{"compound": "IrPdGe", "space_group": "P4/nmm, No. 129", "method": "PET-OMAD-S (machine-learned potential)", "average volume per atom [Å3/atom]": 15}
{"compound": "Cu3AuSn6", "space_group": "R-3m, No. 166", "system": "ε_[0001] = -3%, uniaxial", "method": "HISS", "average volume per atom [Å3/atom]": 21}
{"compound": "Y3Ga2PbGe", "space_group": "Cm, No. 8", "method": "DFT (LDA)", "average volume per atom [Å3/atom]": 22}
{"compound": "ordered Zr0.5Ti0.5NH", "space_group": "P4mm, No. 99", "method": "DFT-PBEsol", "average volume per atom [Å3/atom]": 10}
{"compound": "scheelite-type barium molybdate", "space_group": "I4_1/a, No. 88", "method": "DFT-PBEsol", "average volume per atom [Å3/atom]": 16, "experiment": "volume 16.67 Å³/atom (298 K, diffraction)"}
{"compound": "Cs2SiCl5Br", "space_group": "I4mm, No. 107", "method": "PET-MAD-S 1.6 (machine-learned potential)", "average volume per atom [Å3/atom]": 31}
{"compound": "Pd5Zn3", "space_group": "Cmmm", "system": "-3% biaxial strain in the (010) plane", "method": "PET-MAD-S 1.6 (machine-learned potential)", "average volume per atom [Å3/atom]": 14}
{"compound": "AgPt3Cu2Al3", "space_group": "Pmm2", "method": "DFT-r2SCAN", "average volume per atom [Å3/atom]": 17}
{"compound": "BeSe (beryllium selenide)", "space_group": "P6_3/mmc, No. 194", "system": "at 8 GPa", "method": "PET-OMat-S+D3(BJ) (machine-learned potential)", "average volume per atom [Å3/atom]": 13}
{"compound": "ordered Hg0.6Zn0.4Se", "space_group": "Cm, No. 8", "method": "DFT-PBEsol", "average volume per atom [Å3/atom]": 26}
{"compound": "Cu6Hf2TaAs6", "space_group": "P-31m", "system": "-3% biaxial strain in the (11-20) plane", "method": "optPBE-vdW", "average volume per atom [Å3/atom]": 17}
{"compound": "ErCoIr4", "space_group": "Cmmm, No. 65", "system": "at 10 GPa", "method": "DFT-PBEsol", "average volume per atom [Å3/atom]": 15}
{"compound": "Mo2VSe2Te4", "space_group": "P3m1, No. 156", "system": "ε_biax = +1% in the (0001) plane", "method": "r2SCAN+rVV10", "average volume per atom [Å3/atom]": 25}
{"compound": "ordered In0.5Ga0.5As", "space_group": "Imma, No. 74", "method": "DFT-PBEsol", "average volume per atom [Å3/atom]": 21}
{"compound": "Sr2CoPO6", "space_group": "Fm-3m, No. 225", "method": "DFT (LDA)", "average volume per atom [Å3/atom]": 10}
{"compound": "La3LuSc2O9", "space_group": "P3m1, No. 156", "system": "ε_biax = -3% in the (0001) plane", "method": "DFT-PBEsol", "average volume per atom [Å3/atom]": 13}
{"compound": "Ni2Ag2Cu3Al3", "space_group": "Cm, No. 8", "system": "at 12 GPa", "method": "DFT-r2SCAN", "average volume per atom [Å3/atom]": 13}
{"compound": "KLiMnO2", "space_group": "C2/m, No. 12", "system": "ferromagnetic order", "method": "DFT-PBEsol", "average volume per atom [Å3/atom]": 13}
{"compound": "SnCdTe2", "space_group": "R3m, No. 160", "method": "PET-OMat-S (machine-learned potential)", "average volume per atom [Å3/atom]": 41}
{"compound": "AgScSe2", "space_group": "P3m1, No. 156", "method": "DFT-PBEsol", "average volume per atom [Å3/atom]": 23}
{"compound": "Ta4W5", "space_group": "I4/mmm, No. 139", "method": "MACE-MPA-0 (machine-learned potential)", "average volume per atom [Å3/atom]": 17}
{"compound": "TiSnSSe3", "space_group": "Cm, No. 8", "system": "ε_biax = +2% in the (100) plane", "method": "r2SCAN+D3(BJ)", "average volume per atom [Å3/atom]": 24}
{"compound": "Cr6WSi", "space_group": "Pm-3, No. 200", "method": "HSEsol", "average volume per atom [Å3/atom]": 12}
{"compound": "MgGeP2", "space_group": "I-42d", "method": "PET-OMat-S (machine-learned potential)", "average volume per atom [Å3/atom]": 23}
{"compound": "WPO4F", "space_group": "C2/c, No. 15", "method": "PET-OMat-S (machine-learned potential)", "average volume per atom [Å3/atom]": 14}
{"compound": "ordered Sr5N2Se0.5S1.5", "space_group": "P1, No. 1", "system": "ε_biax = -1% in the (010) plane", "method": "PET-OMAD-S (machine-learned potential)", "average volume per atom [Å3/atom]": 24}
{"compound": "YP5 (yttrium pentaphosphide)", "space_group": "P2_1/m, No. 11", "method": "DFT-PBEsol", "average volume per atom [Å3/atom]": 20}
{"compound": "Na3Ag3As2", "space_group": "R-3m, No. 166", "system": "ε_[1-100] = +1.2%, uniaxial", "method": "DFT-PBEsol", "average volume per atom [Å3/atom]": 23}
{"compound": "Mn6ZnGe", "space_group": "P-6m2, No. 187", "method": "PET-OMat-S (machine-learned potential)", "average volume per atom [Å3/atom]": 12}
{"compound": "Mn5Ge3", "space_group": "I4/mcm, No. 140", "method": "DFT-r2SCAN", "average volume per atom [Å3/atom]": 14}
{"compound": "Ti5CoZn4", "space_group": "P4/mmm, No. 123", "method": "DFT-r2SCAN", "average volume per atom [Å3/atom]": 15}
{"compound": "MgS", "space_group": "P63mc", "method": "DFT (LDA)", "average volume per atom [Å3/atom]": 22, "experiment": "MgS (Fm-3m): volume 17.61 Å³/atom (diffraction)"}